First-principles data

We ran DFT (PBE) on SnGaNi₂Mn (Pnma) and found that its volume is 14.9 Å³/atom.
We ran RPBE on ordered InGa₀.₅Al₀.₅O₃ (R3) (+3% biaxial strain in the (0001) plane) and found that its volume is 12.0 Å³/atom.
When MnPdAgIn (F-43m) is calculated with r2SCAN meta-GGA, the volume is 17.0 Å³/atom.
When Zr₂PbSrO₆ (I4̄2m) (-1.5% biaxial strain in the (001) plane) is calculated with MACE-MPA-0 (machine-learned potential), the volume is 14.2 Å³/atom.
We ran MACE-MPA-0+D3(BJ) (machine-learned potential) on ordered Cs₀.₅Li₀.₅Ta₀.₅Nb₀.₅O₃ (R3m) and found that its volume is 13.7 Å³/atom.
We ran DFT (PBE) on AlIn₃FeEr (P1̄) and found that its volume is 21.5 Å³/atom.
We ran GFN1-xTB (tight binding) on diamond-cubic Ge (Fd3̄m) and found that its volume is 24.4 Å³/atom. As measured, it has a volume of 22.64 Å³/atom (298 K, diffraction).
We ran PET-MAD-S 1.6 (machine-learned potential) on hexagonal WO₃ (P6/mmm) and found that its volume is 14.9 Å³/atom. Experiment gives WO3 (P6/mmm) a volume of 14.99 Å³/atom (diffraction).
When GaAlSb2 (P-4m2) is calculated with DFT (PBE), the volume is 30.1 Å³/atom.
When Ag2S (Cmcm) (+1.2% biaxial strain in the (100) plane) is calculated with DFT (PBE), the volume is 21.3 Å³/atom. In the lab, unstrained Ag2S (P21/c) shows a volume of 18.93 Å³/atom (diffraction).
We ran DFT (PBE) on HfTaMoC3 (C2/c) (+2% uniaxial strain along [010]) and found that its volume is 11.4 Å³/atom.
We ran PET-MAD-S 1.6 (machine-learned potential) on antiperovskite Ca3PbO (Pm-3m) and found that its volume is 22.7 Å³/atom. In the lab, it shows a volume of 22.77 Å³/atom (diffraction).
When ordered Si₀.₅Ge₀.₅ (P6₃/mmc) is calculated with GFN1-xTB (tight binding), the volume is 18.6 Å³/atom.
When Ta4WZrC6 (P3m1) is calculated with PET-OMAD-S (machine-learned potential), the volume is 11.1 Å³/atom.
We ran vdW-DF-C09 on CdNiO₄ (Amm2) (at 5 GPa) and found that its volume is 10.1 Å³/atom.
We ran CHGNet 0.3.0 (machine-learned potential) on ordered Ge₀.₁₂₅Si₀.₈₇₅ (R3m) (-2% biaxial strain in the (0001) plane) and found that its volume is 20.3 Å³/atom.
When olivine-type Al₂MgS₄ (+2.25% biaxial strain in the (010) plane) is calculated with PET-OMat-S+D3(BJ) (machine-learned potential), the volume is 19.3 Å³/atom. In the lab, unstrained Al2MgS4 (Pnma) shows a volume of 19.10 Å³/atom (diffraction).
We ran MACE-MPA-0 (machine-learned potential) on TiTaCo8Cu2 (R3m) and found that its volume is 12.1 Å³/atom.
We ran DFT (PBEsol) on Li₆CSe (P6̄m2) and found that its volume is 13.0 Å³/atom.
We ran DFT (PBEsol) on Th₃Ge₂ (P4/mbm) (-0.75% biaxial strain in the (001) plane) and found that its volume is 25.4 Å³/atom. Experiment gives unstrained Th3Ge2 (P4/mbm) a volume of 26.51 Å³/atom (diffraction).
We ran rev-vdW-DF2 on CoSBr (Pmmn) and found that its volume is 19.5 Å³/atom.
We ran DFT (PBEsol) on alpha-quartz SiO₂ (P3₂21) (-1% biaxial strain in the (0001) plane) and found that its volume is 12.7 Å³/atom. In the lab, unstrained SiO2 (P3221) shows a volume of 12.56 Å³/atom (diffraction).
When Al₂Zr₅C₃ (R3̄m) (-1.5% uniaxial strain along [11-20]) is calculated with PET-OMAD-S (machine-learned potential), the volume is 16.0 Å³/atom.
We ran DFT (PBEsol) on alpha-ZrSi (Pnma) (-1.6% biaxial strain in the (001) plane) and found that its volume is 16.9 Å³/atom. When unstrained ZrSi (Pnma) is measured, the volume is 17.41 Å³/atom (diffraction).